DFT results

PBEsol+D3(BJ) gives Be3HgS4 (P-43m) a calculated band gap of 2.41 eV. r²SCAN gives VCrPt6 (P-6m2) a calculated band gap of 0.00 eV. GGA-PBEsol gives MgMnMo2O8 (P2) ((010) plane strained biaxially by -0.5%) a hole mass (harmonic mean over directions) of 0.860 m_e, a largest spin moment on one atom of 4.098 μB, an energy relative to the unstrained cell of 0.529 meV/atom and a mean in-plane stress, positive in tension of -1.278 GPa. HSE06 gives Ba4Cu2Au (P1) (ordered, space group Cm) a density of states within about 0.4 eV of the Fermi level of 0.677 states/eV per atom. r²SCAN predicts that RbCdCl2Br (P4/mmm) (+1% [001] uniaxial strain) has an energy relative to the unstrained cell of 0.354 meV/atom and a uniaxial stress, positive in tension of 0.487 GPa. GGA-PBEsol gives SiGeO4 (I-4) a shear modulus (Hill average) of 22.21 GPa, a Young's modulus (Hill average) of 52.21 GPa, an elastic constant C11 of 66.48 GPa, an elastic constant C12 of -14.47 GPa and an elastic constant C13 of 21.67 GPa. GFN1-xTB (tight binding) predicts that nickel disilicide (NiSi2) (Pnnm) has a volume of 15.5 Å³ per atom. Measurements on NiSi2 (Fm-3m) find a volume of 13.17 Å³/atom (diffraction). HSE06 predicts that LiZn2GaS4 (I-42m) has a volume of 19.9 Å³ per atom. HSE06 gives Zn3Al2S5Se (R3) ((0001) plane strained biaxially by +3%) a strain normal to the (0001) plane of -1.586 %. HSE06 predicts that Ca2Cu2Cr2TeS5 (Pm) (remark: doubtful) has a hole mass (harmonic mean over directions) of 1.130 m_e. SCAN predicts that W2MoSe6 (P-6m2) ((0001) in-plane biaxial strain of +1.5%, no out-of-plane cell relaxation) has a hole mass (harmonic mean over directions) of 0.911 m_e. GGA-PBEsol predicts that CoCu3 (Cmcm) (magnetic moments in a 90° spiral) has a net moment of 0.00 μB per atom. r2SCAN+rVV10 predicts that LaCrCl2F4 (I4/mmm) (spins alternating (101) planes) has a largest spin moment on one atom of 2.531 μB and an energy relative to the ferromagnetic start of -1.34 meV per Cr atom. rev-vdW-DF2 gives SnPt3S3Se5 (Pm) ((001) plane strained biaxially by +1%) a density of states within about 0.4 eV of the Fermi level of 0.215 states/eV per atom, an energy relative to the unstrained cell of 1.886 meV/atom and a mean in-plane stress, positive in tension of 1.365 GPa. CAM-B3LYP predicts that Zn4SSe3 (Pm) has a calculated band gap of 5.12 eV. HSE06 gives Ba2ZnSeO6 (Fm-3m) a calculated smallest direct gap of 1.459 eV.